{"compound": "Ca3Al2In4", "space_group": "C2/m, #12", "method": "PET-OMAD-S (machine-learned potential)", "remark": "without LO-TO splitting", "highest optical phonon frequency at Γ [cm-1]": 260}
{"compound": "SrMnZnSb", "space_group": "P4/nmm, #129", "method": "MACE-MPA-0 (machine-learned potential)", "remark": "not the ground state; doubtful: it relaxed to a cell whose proportions differ from the given one's by over 8%; without LO-TO splitting", "highest optical phonon frequency at Γ [cm-1]": 161}
{"compound": "CS2 (carbon disulfide)", "space_group": "P42/mnm, #136", "system": "pressure: 6 GPa", "method": "PET-OMAD-S+D3(BJ) (machine-learned potential)", "remark": "without LO-TO splitting", "highest optical phonon frequency at Γ [cm-1]": 1523, "lab value": "CS2 (Cmce) at ambient pressure: highest zone-centre phonon 1530 cm⁻¹ (ATR infrared)"}
{"compound": "KSbF6 (potassium hexafluoroantimonate)", "space_group": "R-3, #148", "system": "constrained to the KUF6 lattice", "method": "HSE06", "remark": "without LO-TO splitting", "highest optical phonon frequency at Γ [cm-1]": 642}
{"compound": "ordered Ge0.5Si0.5O2", "space_group": "Cmmm, #65", "system": "constrained to the SnSiO4 lattice", "method": "PBEsol", "remark": "without LO-TO splitting", "highest optical phonon frequency at Γ [cm-1]": 710}
{"compound": "C4H8N10S8", "space_group": "P-1", "method": "r2SCAN+D3(BJ)", "remark": "without LO-TO splitting", "highest optical phonon frequency at Γ [cm-1]": 3379}
{"compound": "hexagonal K3Bi", "space_group": "P63/mmc", "method": "PBEsol", "remark": "without LO-TO splitting", "highest optical phonon frequency at Γ [cm-1]": 125}
{"compound": "Rb3CrH6", "space_group": "Fm-3m, #225", "method": "MACE-MPA-0 (machine-learned potential)", "remark": "without LO-TO splitting", "highest optical phonon frequency at Γ [cm-1]": 1525}
{"compound": "CoCuAl", "space_group": "P3m1, #156", "method": "r2SCAN", "remark": "without LO-TO splitting", "highest optical phonon frequency at Γ [cm-1]": 362}
{"compound": "AuCuSe", "space_group": "Cmcm", "method": "MACE-MPA-0 (machine-learned potential)", "remark": "without LO-TO splitting", "highest optical phonon frequency at Γ [cm-1]": 219}
{"compound": "TaNb4W5", "space_group": "P4/mmm", "method": "HSE06", "remark": "without LO-TO splitting", "highest optical phonon frequency at Γ [cm-1]": 267}
{"compound": "LaAlC", "space_group": "Cmcm, #63", "method": "PET-MAD-S 1.6 (machine-learned potential)", "remark": "without LO-TO splitting", "highest optical phonon frequency at Γ [cm-1]": 637}